Computed values

Hf2Te (space group I4/mmm); r²SCAN; D(E) averaged from about 0.2 eV below to about 0.2 eV above EF 0.638 states/eV per atom; average Fermi velocity 5.224 10⁵ m/s; intraband plasma frequency ωp (isotropic average) 4.848 eV; basal-plane Drude plasma energy ħω_p 4.644 eV; intraband plasma frequency ωp (E ∥ c) 5.232 eV; (ρλ)_avg over directions 12.38 10⁻¹⁶ Ω m²
YMn2Si2 (space group I4/mmm), lattice parameters set to ScMn2Si2 values; LDA; D(E) averaged from about 0.2 eV below to about 0.2 eV above EF 0.563 states/eV per atom; spin polarisation in the vicinity of the Fermi level 26.48 %; highest spin magnetic moment among all atomic sites 1.530 Bohr magnetons [lab value: unstrained YMn2Si2 (I4/mmm): ordered moment = 2.4 μB (for Mn, 80 K, neutron powder diffraction)]
Co2FeAl (space group Fm-3m), under uniaxial strain of -1.5% in the [111] direction; LDA; D(E) averaged from about 0.2 eV below to about 0.2 eV above EF 0.394 states/eV per atom; average Fermi velocity 4.598 10⁵ m/s; spin polarisation in the vicinity of the Fermi level 16.04 %; highest spin magnetic moment among all atomic sites 2.622 Bohr magnetons [lab value: CoFe0.5Al0.5 (Pm-3m): ordered moment = 2.68 μB (film, 10 nm, for Fe, 300 K, XMCD sum rules)]
RuNiCu2Al4 (space group Pmmm); r²SCAN; D(E) averaged from about 0.2 eV below to about 0.2 eV above EF 0.318 states/eV per atom
Hf2ZrCN2 (space group P3m1), under uniaxial strain of +3% in the [11-20] direction; GGA-PBEsol; D(E) averaged from about 0.2 eV below to about 0.2 eV above EF 0.270 states/eV per atom; E_strain 13.41 meV atom⁻¹; σ (uniaxial, tension positive) 11.94 GPa
YScZn2 (space group Fm-3m); HSE; D(E) averaged from about 0.2 eV below to about 0.2 eV above EF 0.645 states/eV per atom; average Fermi velocity 4.690 10⁵ m/s
NbSi3C4 (space group Cm); HSE; D(E) averaged from about 0.2 eV below to about 0.2 eV above EF 0.297 states/eV per atom
Nb4ZnAlN2 (space group P-6m2); HSE; D(E) averaged from about 0.2 eV below to about 0.2 eV above EF 0.328 states/eV per atom
Au3Pd (space group P63/mmc), on the lattice of Au3Cu; HSE; D(E) averaged from about 0.2 eV below to about 0.2 eV above EF 0.251 states/eV per atom
SnZn3Te4 (space group P-43m); r²SCAN; D(E) averaged from about 0.2 eV below to about 0.2 eV above EF 0.147 states/eV per atom
NaBaAgVSe4 (space group I-4); r2SCAN+rVV10; D(E) averaged from about 0.2 eV below to about 0.2 eV above EF 0.432 states/eV per atom; spin polarisation in the vicinity of the Fermi level 98.97 %; highest spin magnetic moment among all atomic sites 1.229 Bohr magnetons
Au3Cu2In (space group P-6m2); mBEEF (remark: doubtful); D(E) averaged from about 0.2 eV below to about 0.2 eV above EF 0.256 states/eV per atom
MgHgMo2N4 (space group P-3m1); EV93; D(E) averaged from about 0.2 eV below to about 0.2 eV above EF 0.383 states/eV per atom
TiRuCuSn (space group I-4m2); HSE; D(E) averaged from about 0.2 eV below to about 0.2 eV above EF 0.703 states/eV per atom; average Fermi velocity 2.451 10⁵ m/s
In2Al3As3Bi2 (space group R3m); optB88-vdW; D(E) averaged from about 0.2 eV below to about 0.2 eV above EF 0.114 states/eV per atom
TaTiW4Mo2 (space group P-4m2); GGA-PBEsol; D(E) averaged from about 0.2 eV below to about 0.2 eV above EF 0.556 states/eV per atom; VRH shear modulus G 113.5 GPa; Young's modulus (Voigt–Reuss–Hill average) 298.8 GPa; C11 414.8 GPa; C12 217.4 GPa; C13 181.3 GPa
Re3Ru5 (space group P-6m2); rev-vdW-DF2; D(E) averaged from about 0.2 eV below to about 0.2 eV above EF 0.737 states/eV per atom
Ra2LaMoO6 (space group Fm-3m), -0.5% biaxial strain in the (001) plane; HSE; D(E) averaged from about 0.2 eV below to about 0.2 eV above EF 0.322 states/eV per atom; E_strain 0.728 meV atom⁻¹; mean in-plane stress σ∥ (positive = tensile) -1.470 GPa
TiW (space group Cmmm); GGA-PBEsol; D(E) averaged from about 0.2 eV below to about 0.2 eV above EF 1.352 states/eV per atom; average Fermi velocity 4.187 10⁵ m/s; VRH shear modulus G 60.30 GPa; Young's modulus (Voigt–Reuss–Hill average) 165.1 GPa; νH 0.369; longitudinal wave velocity of the polycrystalline aggregate 4.860 km s⁻¹
SrScAg5 (space group I-4m2); r²SCAN; D(E) averaged from about 0.2 eV below to about 0.2 eV above EF 0.529 states/eV per atom
Ge5C3 (space group Cm), (001) in-plane biaxial strain of +2%; v2-sregTM; D(E) averaged from about 0.2 eV below to about 0.2 eV above EF 0.078 states/eV per atom
Mg2Cu3S4Te (space group R3m); r2SCAN+SOC; D(E) averaged from about 0.2 eV below to about 0.2 eV above EF 0.641 states/eV per atom
SrAgGe3 (space group I4mm); HSE; D(E) averaged from about 0.2 eV below to about 0.2 eV above EF 0.220 states/eV per atom
Pt2Cd (space group P-3m1); LDA; D(E) averaged from about 0.2 eV below to about 0.2 eV above EF 0.527 states/eV per atom; average Fermi velocity 6.253 10⁵ m/s